Calculated properties

[DFT (r2SCAN)] magnesium zinc fluoride MgZn3F8 [Immm]: enthalpy of formation = -2.92 eV/atom
[DFT-LDA] bismuth sodium titanate [P4/mmm] (remark: doubtful): harmonic mean of the directional hole effective masses = 1.463 m0
[AM05] YGaAl2O6 [R32] (remark: doubtful): harmonic mean of the directional hole effective masses = 0.810 m0
[DFT (r2SCAN)] hafnium tungsten molybdenum silicide HfW2MoSi4 [Pmmm], at 10 GPa: calculated electronic band gap = 0.00 eV
[DFT (PBE)] double perovskite strontium magnesium tungstate [I4/m], (001) plane strained biaxially by -2%: calculated electronic band gap = 3.08 eV [experimental value: unstrained Sr2MgWO6 (I4/m): band gap 3.6 eV (powder, diffuse reflectance)]
[hybrid DFT (HSE06)] PbCdTe2 [P3m1], at 1 GPa: calculated electronic band gap = 0.90 eV
[DFT (PBEsol)] Nb6CN2 [P312]: unit cell dimension a = 5.300 Å, length of lattice vector c = 4.929 Å, D_calc = 8.274 g/cc, ⟨dNN⟩ = 2.151 Å
[DFT (PBEsol)] LiPtCdGa [F-43m]: bulk modulus K = 111 GPa
[DFT (PBE)] Sn3Se2Te [P-3m1], (0001) plane strained biaxially by +1.5%: strain energy Es = 2.782 meV per atom, avg. in-plane stress (+ = tension) = 1.009 GPa
[SevenNet-l3i5 (machine-learned potential)] cadmium manganese selenide CdMnSe2 [P-3m1] (remark: not the ground state): enthalpy of formation = -0.43 eV/atom
[PBE+D3] Al2BN3, sheet, biaxial strain ε∥ = -1% (remark: without LO-TO splitting): ω_max(Γ) = 1183 cm^-1
[DFT (r2SCAN)] intermetallic CaHg5 [P6/mmm]: electronic density of states near the Fermi level (within about 0.2 eV) = 0.370 states/eV per atom
[DFT (PBEsol)] sodium lithium germanide NaLiGe2 [Imm2]: enthalpy of formation = 0.10 eV/atom
[DFT (r2SCAN)] Rb2TiF6 [P-3m1]: volume per atom = 15.9 Å³/atom
[r2SCAN+rVV10] tin zinc oxide SnZnO2 [P4mm]: CBM effective mass = 0.50 m0
[WC] fcc cobalt: electronic density of states near the Fermi level (within about 0.2 eV) = 1.119 states/eV per atom, average band velocity magnitude at EF = 3.886 10⁵ m/s, spin polarization near the Fermi level = -73.26 %, highest spin magnetic moment among all atomic sites = 1.730 Bohr magnetons [experimental value: Co (cubic close-packed (fcc), nanocrystalline, Fm-3m): ordered moment 1.8 μB (film, 21.6 nm, for Co, 300 K, SQUID magnetometry)]
[DFT (PBEsol)] strontium vanadium tin sulfide Sr2VSnS6 [P-3m1], at 1.5 GPa: net magnetic moment μ = 0.10 Bohr magnetons per atom
[HSE06@PBE] GeSiN2O [P2_1], (001) plane strained biaxially by -2.4%: calculated electronic band gap = 5.53 eV
[DFT (PBE)] titanium molybdenum selenide TiMoSe4 [P-6m2] (remark: doubtful: it includes the strain energy of another functional's geometry): enthalpy of formation = -0.80 eV/atom
[DFT (PBE)] tin carbide [R3m], (0001) plane strained biaxially by +1.5%: volume per atom = 16.9 Å³/atom
[GW (G0W0 from PBE)] CsCl-type rubidium iodide, (001) plane strained biaxially by -2%: calculated electronic band gap = 5.59 eV [experimental value: unstrained RbI (phase not stated): band gap 6.26 eV (10 K)]
[PET-OMat-S (machine-learned potential)] MgAc4HgGe2 [R-3m]: enthalpy of formation = -0.40 eV/atom
[DFT (PBE)] barium titanium tin oxide Ba2TiSnO6 [P4/mmm], (001) plane strained biaxially by +0.75%: strain energy Es = 1.304 meV per atom, avg. in-plane stress (+ = tension) = 2.111 GPa
[DFT (PBEsol)] intermetallic TaW [Cmmm], uniaxial [010] strain of -3% (remark: without LO-TO splitting): ω_max(Γ) = 199 cm^-1
[DFT (PBEsol)] PtNi3SiGe3 [Pm], (001) plane strained biaxially by -1.6%: unit cell dimension a = 5.275 Å, unit cell dimension b = 3.420 Å, length of lattice vector c = 5.945 Å, D_calc = 9.556 g/cc, ⟨dNN⟩ = 2.343 Å, shortest Ni–neighbor distance in the first coordination shell = 2.295 Å
[B3LYP] Cd3STe2 [I-4m2]: calculated minimum direct band gap = 1.566 eV
[DFT (PBE)] erbium lanthanum manganese carbide ErLa2Mn8C6 [Fmmm]: enthalpy of formation = -0.10 eV/atom
[CHGNet 0.3.0 (machine-learned potential)] pyrochlore lanthanum dititanate [Fd-3m], uniaxial [110] strain of +0.5%: strain energy Es = 0.171 meV per atom, longitudinal stress in uniaxial tension (+) or compression (−) = 0.837 GPa
[PBE+D3(BJ)] ferroelectric CDP, (001) plane strained biaxially by -2.4%: volume per atom = 14.5 Å³/atom [experimental value: unstrained CsH2PO4 (P21): volume 14.64 Å³/atom (diffraction)]
[PET-MAD-S 1.6 (machine-learned potential)] Ge5SnN8 [Pm] (remark: without LO-TO splitting): ω_max(Γ) = 935 cm^-1
[PET-OMat-S (machine-learned potential)] indium gallium titanium antimonide In2Ga3TiSb6 [Pmm2]: bulk modulus K = 41 GPa
[DFT (PBE)] potassium barium silicide K2BaSi4 [Ima2], uniaxial [010] strain of +0.8%: volume per atom = 30.9 Å³/atom